With r²SCAN, Reuss's bound at 300 K, we obtain for FeGeO6H6 in P1 a bulk modulus of 78 GPa. Experiment gives FeGeO6H6 (tetragonal stottite, P42/n) a bulk modulus of 78.4 GPa (single crystal, 300 K, high-pressure single-crystal X-ray diffraction).
Calculations on neodymium gallate in Pnma with r²SCAN+rVV10 yield a volume of 11.5 Å³/atom. Experimentally, it has a volume of 11.44 Å³/atom (diffraction).
Calculations on sodium borohydride in P4_2/nmc with revPBE+D3 (remark: in the model cell's axes, which needn't be the real crystal's) yield an elastic constant C11 of 47.0 GPa, an elastic constant C12 of 9.7 GPa, an elastic constant C13 of 9.3 GPa, an elastic constant C33 of 52.4 GPa, an elastic constant C44 of 9.4 GPa and an elastic constant C66 of 13.2 GPa.
With LAK, we obtain for B2 CdTm a formation energy of -0.27 eV/atom.
With DFT (PBEsol), we obtain for Nb3CuO8 in P2_1/c a volume of 11.4 Å³/atom. Measurements on Nb3CuO8 (P21/c) find a volume of 11.67 Å³/atom (diffraction).
Calculations on 2H-WSe2 in P63/mmc (on the r2SCAN+rVV10 structure) with HSE06 hybrid DFT yield a computed least direct gap of 1.94 eV. In the lab, it shows a smallest direct gap of 1.78 eV (2H, single crystal, 117 K, A exciton series limit, n = 2 to 5, thickness above 200 nm, exciton absorption series).
Calculations on lithium triniobate in P2_1/c with revPBE+D3 yield a static dielectric constant of 35.5. As measured, it has a static permittivity of 34 (ceramic, at microwave frequency).
Calculations on spinel Sn3N4 in Fd-3m with DFT (PBE) yield a volume of 13.6 Å³/atom.
Calculations on orpiment (arsenic trisulfide) with revTPSS yield a lattice constant a of 4.246 Å, a lattice constant b of 9.935 Å, a lattice constant c of 12.177 Å and a cell angle β of 109.99 degrees. Experiment gives it a = 4.22, b = 9.57, c = 11.46 Å (monoclinic layered orpiment, powder XRD, on the paper's own axes).
Calculations on CrLiGe2O6 pyroxene with HSE06 hybrid DFT yield an isotropic shear modulus of 64.3 GPa, an isotropic Young's modulus of 161 GPa, an isotropic Poisson's ratio of 0.248, an elastic constant C11 of 203 GPa, an elastic constant C12 of 84.5 GPa and an elastic constant C13 of 65.5 GPa.
With HSE06+D3, we obtain for FeLa4Sb2Se10 in Pbcm (remark: D3 may have made this false) a volume of 24.4 Å³/atom. In the lab, it shows a volume of 25.19 Å³/atom (293 K, diffraction).
With AM05, we obtain for zinc-blende beryllium selenide a lattice constant a of 5.145 Å. Experimentally, BeSe (F-43m) has a = 5.139 Å (sphalerite, 298 K).
With revPBE, we obtain for chalcopyrite manganese germanium diarsenide a spin moment of Mn of 3.84 μB.
With r²SCANh, we obtain for magnesium aluminate spinel (remark: the highest polar mode's) a TO phonon at Γ of 683 cm⁻¹.
With MS2, we obtain for lanthanum sulfide in Pnma a longitudinal speed of sound of 4.96 km/s, a transverse speed of sound of 2.67 km/s and a Debye temperature of 304 K. Measurements on it find a Debye temperature of 317 K (α).
Calculations on W in Im-3m with revTPSS yield a volume of 15.7 Å³/atom. In the lab, W (Im-3m) shows a volume of 15.85 Å³/atom (298 K, diffraction).
With PBE0, we obtain for silver phosphate in P-43n a computed least direct gap of 2.65 eV.
With r²SCAN0, we obtain for scheelite-type barium molybdate in I4_1/a a formation energy of -2.71 eV/atom. As measured, BaMoO4 (I41/a) has a formation enthalpy of -1550 kJ/mol (scheelite, tetragonal, powder, 298.15 K, solution calorimetry).
Calculations on cubic gallium phosphide with r²SCAN0 yield a computed least direct gap of 3.82 eV. As measured, it has a smallest direct gap of 2.9 eV (extrapolated to 0 K, photoconductivity).
Calculations on Ti4CdCu3O12 in Im-3 with r²SCAN+rVV10, with HSE06's ε∞ yield a static dielectric constant of 153.0.
With DFT (PBE), we obtain for Zn2CaN2 in P-3m1 a volume of 12.6 Å³/atom.
Calculations on barium hexaboride in Pm-3m with MS2 yield an isotropic shear modulus of 141 GPa, an isotropic Young's modulus of 325 GPa, an isotropic Poisson's ratio of 0.151, an elastic constant C11 of 416 GPa, an elastic constant C12 of 24.8 GPa and an elastic constant C13 of 24.8 GPa. When it is measured, the Young's modulus is 385 GPa (CaB6 type).
With rVV10, we obtain for hexagonal iron germanide (remark: in its own antiferromagnetic order) a net magnetic moment of 0.00 μB/atom. In the lab, FeGe (cubic B20, P213) shows a saturation moment per atom of 0.5 μB.
Calculations on CrF3 in R-3c with PBE0 yield a lattice constant a of 5.111 Å and a lattice constant c of 13.191 Å. Measurements on it find a = 4.989, c = 13.219 Å (VF3 type).
With AM05, we obtain for chromium(II) orthosilicate in Fddd (remark: it relaxed far from the starting structure) a computed least direct gap of 1.62 eV.
Calculations on rock-salt rubidium bromide (on the r2SCAN+rVV10 structure) with HSE06 with spin-orbit coupling yield a computed least direct gap of 5.36 eV. Experiment gives RbBr (Fm-3m) a band gap of 7.2 eV.
Calculations on chalcopyrite AgInS2 in I-42d with DFT (PBEsol) yield a formation energy of -0.43 eV/atom.
Calculations on NaSb in P2_1/c with HSE06 hybrid DFT yield a volume of 29.8 Å³/atom. In experiments on it, the volume is 29.80 Å³/atom (diffraction).
With r²SCAN+rVV10, we obtain for Na3WO4Cl in P4/nmm a cohesive energy of 5.02 eV per atom.
Calculations on silicon tetraiodide in Pa-3 with r²SCAN0 yield a volume of 46.5 Å³/atom. Experiment gives it a volume of 42.98 Å³/atom (diffraction).
Calculations on wurtzite aluminum nitride in P6_3mc with PBE0 (remark: the highest of several in any direction) yield a LO phonon at Γ of 932 cm⁻¹. In experiments on it, the zone-centre LO phonon is 890 cm⁻¹ (hexagonal, single crystal, A1, infrared spectroscopy).
With evGW0, we obtain for rock-salt KBr in Fm-3m (on the r2SCAN+rVV10 structure) a computed least direct gap of 7.90 eV. As measured, it has a band gap of 7.5 eV.